Task: estimate the HSEsol result for CsCd₄As₃ [P4/mmm].
Answer: calculated electronic band gap 0.7 eV

Task: estimate the DFT (PBE) result for CaSnO₂ [Pmma].
Answer: calculated electronic band gap 0.8 eV

Task: estimate the DFT (PBEsol) result for Ag3Cu5O4 [Cm] (+3% biaxial strain in the (001) plane).
Answer: calculated electronic band gap 0.2 eV

As measured, unstrained SiO2 (amorphous, fused silica) has a band gap of 9.0 eV (298 K).
Task: estimate the HSE06@PBE result for silicon(IV) oxide [Cc] (+1.2% [100]/[010] shear strain).
Answer: calculated electronic band gap 7.4 eV

Task: estimate the DFT (PBEsol) result for InGaScAlO₆ [R3] (under uniaxial strain of +1% in the [0001] direction).
Answer: calculated electronic band gap 3.0 eV

In the lab, CuCNS (P63mc) shows a band gap of 3.6 eV.
Q: What does r2SCAN meta-GGA give for CuCNS [P63mc]?
A: The calculated electronic band gap is 2.2 eV.

Task: estimate the DFT-LDA result for Cd₂ZnS₃ [Imm2] (at p = 6 GPa).
Answer: calculated electronic band gap 1.2 eV

In experiments on Cd0.5Zn0.5S0.5Se0.5 (wurtzite, P63mc), the band gap is 2.45 eV (film, 300 K, optical transmission).
Q: What does HSE06@PBE give for CdZnSSe [R3m] (under biaxial strain of +1% in the (0001) plane, other dimensions fixed)?
A: The calculated electronic band gap is 1.5 eV.

Task: estimate the DFT-LDA result for MgZn₅O₆ [Cm] (+0.8% (001) biaxial strain).
Answer: calculated electronic band gap 1.0 eV

Q: What does DFT (PBEsol) give for CuIn₂Sn₂ [C2/c]?
A: The calculated electronic band gap is 0.0 eV.

Q: What does PBE0@PBE give for Pb4Ta2O9 [P-3m1]?
A: The calculated electronic band gap is 4.1 eV.

Q: What does GLLB-SC give for cubic CsO₄Cl (under biaxial strain of +2.4% in the (001) plane, other dimensions fixed)?
A: The calculated electronic band gap is 9.8 eV.